## Er2DyCo3Al8 (Immm, #71)
DFT (PBE) results
lattice constant a: 4.172 Å
lattice constant b: 9.703 Å
lattice constant c: 12.12 Å

## cubic PbTiO3 (Pm-3m), started as Pm-3m
DFT (r2SCAN) results
volume: 12.2 Å³/atom
experiment: PbTiO3 (P4mm): volume = 12.67 Å³/atom (158 K, diffraction)